First-principles data

Calculations on a nanosheet of α-germanium selenide (3 layers) with rev-vdW-DF2 yield an E_vac − E_CBM of 3.82 eV. Experimentally, GeSe (Pnma) has an electron affinity of 4.27 eV (ionisation energy less the band gap). Calculations on the (010) surface of HfVO4 (Pc) (4.9 Å film) with PW91 yield an E_vac − E_CBM of 4.90 eV.